Calculated properties

Formula  Symmetry  Case  Method  Remark  Result  experiment
Ga2NAs  R3m, rhombohedral  (11-20)-oriented surface, 5.4 Å film  DFT (PBEsol)  -  specific surface energy 0.52 J m-2  -
CrAlTi3N5  Cm, monoclinic  -  DFT (r2SCAN)  -  mean separation ⟨d⟩ between chromium and its 6 closest neighbors 2.082 Å; mean separation ⟨d⟩ between aluminum and its 6 closest neighbors 2.033 Å  -
PdAg2H2  I4/mmm, tetragonal  -  DFT (PBE)  doubtful: it relaxed to a cell whose proportions differ from the given one's by over 8%  cell volume per atom 11.8 Å³/atom  -
TaSiC2  R3m, rhombohedral  neutral vacant silicon site, 28-atom cell  optB86b-vdW  -  DOS within ~0.4 eV of E_F 0.277 states/eV per atom  -
PdSr2O3  Immm, orthorhombic  -  PBE0@PBE  -  calculated max. energy gap near E_F 2.666 eV; calculated ε(lowest unoccupied) − ε(highest occupied) 2.666 eV  -
In3P2As  Imm2  Si substituting for As, 11.1% Si  hybrid DFT (HSE06)  doubtful  net spin magnetisation per cell 1 μ_B  -
Sr2ZnWO6 (strontium zinc tungstate)  P21/c, monoclinic  (010)-oriented surface, 5.6 Å film  PBE0@PBE  -  calculated lowest direct bandgap 5.515 eV  -
ZnHg3Se2Te2  Cm, monoclinic  (010)-oriented surface, 6.6 Å film  DFT (PBEsol)  -  E_vac − E_CBM 4.25 eV  -
In4P3As  R3m  Ge substituting for As, 1 in 4  DFT (PBE)  doubtful: the moment doesn't fit the electron count, so bands are partly filled on this k-mesh  net spin magnetisation per cell 0.555 μ_B; largest single-site spin moment (m_max) 0.054 μ_B  -
Al2Tl2SSe3  P3m1, trigonal  -  PBE+D3(BJ)  -  cell volume per atom 26.7 Å³/atom  -
Sc2Sr2CAs2  P-6m2, hexagonal  germanium replacing carbon, 1 in 4  SevenNet-l3i5 (machine-learned potential)  -  substitution energy -0.61 eV  -
hexagonal molybdenum phosphide  -  (11-20)-oriented surface, 9.7 Å film  DFT (PBE)  -  specific surface energy 2.40 J m-2  -
CdPbSSe  P3m1, trigonal  -  PET-MAD-S 1.6 (machine-learned potential)  -  cell volume per atom 24.9 Å³/atom  -
tetragonal zirconium oxide  -  (101)-oriented surface, 14.7 Å film  DFT (r2SCAN)  -  E_vac − E_CBM 2.88 eV  ZrO2 (phase not stated): electron affinity 2.5 eV
VTiHfN3  P-3m1, trigonal  -  DFT (r2SCAN)  -  lattice parameter a 3.063 Å; c 14.69 Å  -
InGaSc2N4  P3m1  neutral Sc vacancy (site 2 of 2), 32-atom cell, from the pure elements  MACE-MPA-0 (machine-learned potential)  -  energy of formation 7.21 eV  -
AlGa2As3  P3m1, trigonal  (11-20)-oriented surface, 8.1 Å film  HSE06@PBE  -  VBM depth below vacuum 5.49 eV  -
TiSiC2  Cm, monoclinic  nitrogen replacing carbon (site 3 of 10), 1 in 20  DFT (r2SCAN)  -  lattice parameter a 26.30 Å; cell length b 3.195 Å; c 5.559 Å; mean distance between the dopant and its 4 nearest neighbours 1.933 Å; volumetric strain based on volume per atom -0.519 %  -
Ge2SeS  -  two-dimensional crystal  DFT (PBE)  -  E_vac − E_CBM 3.36 eV  -
α-quartz germanium oxide  P3221, trigonal  -  rigid-ion Morse (force field)  -  cell volume per atom 16.6 Å³/atom  volume 13.54 Å³/atom (298 K, diffraction)
GaInNSb  P3m1, trigonal  -  DFT (PBEsol)  -  cell volume per atom 21.4 Å³/atom  -
Ag2TaNbO6  R-3  -  DFT (PBEsol)  -  lattice parameter a 5.469 Å; c 13.82 Å  -
SnPbSSe  R3m, rhombohedral  (11-20)-oriented surface, 6.4 Å film  DFT (PBE)  -  VBM depth below vacuum 4.38 eV  -
Pd2GeSi  P21  (100) surface, 9.9 Å film  DFT (PBEsol)  -  mean nearest-neighbor separation 2.466 Å; distance between the top and bottom atomic planes of the slab 8.488 Å; minimum nearest-neighbour distance 2.390 Å  -